Simulation summary

According to DFT-r2SCAN, La₆CO₃N₂ (space group C2/m) (remark: metallic, and in good metals electrons carry most of the heat) has a bulk over shear modulus of 1.90, a longitudinal sound speed of 5.52 km/s, a transverse sound speed of 3.07 km/s, a mean sound speed of 3.42 km/s, a Debye temperature of 387 K and a minimum lattice thermal conductivity of 0.94 W/(m K).

According to DFT-r2SCAN, Y₂RuAu (space group Fm3̄m) (remark: metallic, and in good metals electrons carry most of the heat) has a bulk over shear modulus of 3.07, a longitudinal sound speed of 4.08 km/s, a transverse sound speed of 1.95 km/s, a mean sound speed of 2.19 km/s, a Debye temperature of 235 K and a minimum lattice thermal conductivity of 0.58 W/(m K).

At the DFT-r2SCAN level, VCoRhGa (space group F4̄3m) (remark: metallic, and in good metals electrons carry most of the heat) shows a bulk over shear modulus of 2.66, a longitudinal sound speed of 5.92 km/s, a transverse sound speed of 2.96 km/s, a mean sound speed of 3.32 km/s, a Debye temperature of 422 K and a minimum lattice thermal conductivity of 1.2 W/(m K).

According to DFT-r2SCAN, SrNi₄Sn₂ (space group I4/mcm) (remark: metallic, and in good metals electrons carry most of the heat) has a bulk over shear modulus of 2.91, a longitudinal sound speed of 4.55 km/s, a transverse sound speed of 2.21 km/s, a mean sound speed of 2.48 km/s, a Debye temperature of 287 K and a minimum lattice thermal conductivity of 0.76 W/(m K).

At the DFT-r2SCAN level, GdTa₇O₁₉ (space group P6̄c2) shows a bulk over shear modulus of 3.81, a longitudinal sound speed of 5.64 km/s, a transverse sound speed of 2.49 km/s, a mean sound speed of 2.81 km/s, a Debye temperature of 361 K and a minimum lattice thermal conductivity of 1.1 W/(m K).

According to DFT-r2SCAN, strontium yttrate (space group Cmcm) has a bulk over shear modulus of 2.03, a longitudinal sound speed of 6.36 km/s, a transverse sound speed of 3.47 km/s, a mean sound speed of 3.87 km/s, a Debye temperature of 468 K and a minimum lattice thermal conductivity of 1.2 W/(m K). In the lab, SrY2O4 (Pnma) shows a longitudinal speed of sound of 6.175 km/s (polycrystal, 99% dense, ultrasonic pulse-echo), a transverse speed of sound of 3.479 km/s (polycrystal, 99% dense, ultrasonic pulse-echo) and a Debye temperature of 471 K (polycrystal, 99% dense, from elastic constants, from ultrasonic speeds of sound).

According to DFT-r2SCAN, MgTi₂O₂(PO₄)₂ (space group P2₁/c) has a bulk over shear modulus of 1.82, a longitudinal sound speed of 7.74 km/s, a transverse sound speed of 4.36 km/s, a mean sound speed of 4.85 km/s, a Debye temperature of 639 K and a minimum lattice thermal conductivity of 1.8 W/(m K).

At the DFT-r2SCAN level, RhIrZn₄Ge₂ (space group P6̄m2) (remark: metallic, and in good metals electrons carry most of the heat) shows a bulk over shear modulus of 2.61, a longitudinal sound speed of 4.80 km/s, a transverse sound speed of 2.42 km/s, a mean sound speed of 2.71 km/s, a Debye temperature of 325 K and a minimum lattice thermal conductivity of 0.87 W/(m K).

At the DFT-r2SCAN level, Ca₂Rh₂Zn₃Ga (space group Cm) (remark: metallic, and in good metals electrons carry most of the heat) shows a bulk over shear modulus of 2.45, a longitudinal sound speed of 4.09 km/s, a transverse sound speed of 2.10 km/s, a mean sound speed of 2.35 km/s, a Debye temperature of 264 K and a minimum lattice thermal conductivity of 0.65 W/(m K).

At the DFT-r2SCAN level, ZnHfN₂ (space group I4̄2d) shows a bulk over shear modulus of 2.93, a longitudinal sound speed of 5.17 km/s, a transverse sound speed of 2.50 km/s, a mean sound speed of 2.81 km/s, a Debye temperature of 352 K and a minimum lattice thermal conductivity of 1.0 W/(m K).

At the DFT-r2SCAN level, CaPt₄In₆ (space group I4̄2m) (remark: metallic, and in good metals electrons carry most of the heat) shows a bulk over shear modulus of 2.33, a longitudinal sound speed of 4.00 km/s, a transverse sound speed of 2.09 km/s, a mean sound speed of 2.34 km/s, a Debye temperature of 248 K and a minimum lattice thermal conductivity of 0.58 W/(m K).

At the DFT-r2SCAN level, SrBiO₂(NO₃) (space group Cm) shows a bulk over shear modulus of 2.10, a longitudinal sound speed of 3.81 km/s, a transverse sound speed of 2.06 km/s, a mean sound speed of 2.30 km/s, a Debye temperature of 277 K and a minimum lattice thermal conductivity of 0.73 W/(m K).

According to DFT-r2SCAN, CaMgPtSn (space group Amm2) (remark: metallic, and in good metals electrons carry most of the heat) has a bulk over shear modulus of 1.92, a longitudinal sound speed of 4.03 km/s, a transverse sound speed of 2.23 km/s, a mean sound speed of 2.49 km/s, a Debye temperature of 263 K and a minimum lattice thermal conductivity of 0.60 W/(m K).

According to DFT-r2SCAN, Hf2Cu4ZnAl (space group P-3m1) (remark: metallic, and in good metals electrons carry most of the heat) has a bulk over shear modulus of 2.02, a longitudinal sound speed of 4.93 km/s, a transverse sound speed of 2.69 km/s, a mean sound speed of 3.00 km/s, a Debye temperature of 363 K and a minimum lattice thermal conductivity of 0.95 W/(m K).

At the DFT-r2SCAN level, Tb₃Os₄Ge₁₃ (space group Pm3̄n) (remark: metallic, and in good metals electrons carry most of the heat) shows a bulk over shear modulus of 1.79, a longitudinal sound speed of 4.77 km/s, a transverse sound speed of 2.70 km/s, a mean sound speed of 3.00 km/s, a Debye temperature of 338 K and a minimum lattice thermal conductivity of 0.81 W/(m K).

According to r2SCAN+U, Sr₃Mn₂MoO₉ (space group P3̄m1) (remark: metallic, and in good metals electrons carry most of the heat) has a bulk over shear modulus of 1.84, a longitudinal sound speed of 6.99 km/s, a transverse sound speed of 3.93 km/s, a mean sound speed of 4.37 km/s, a Debye temperature of 565 K and a minimum lattice thermal conductivity of 1.6 W/(m K).